Simulation summary

We ran r²SCAN on ordered In0.5Ga0.5N (R3m, #160) (+1% uniaxial strain along [0001], other dimensions held) and found that its computed electronic band gap is 0.49 eV. Experiment gives In0.5Ga0.5N (alloy, wurtzite, P63mc) a band gap of 1.75 eV (film, 295 K, optical absorption).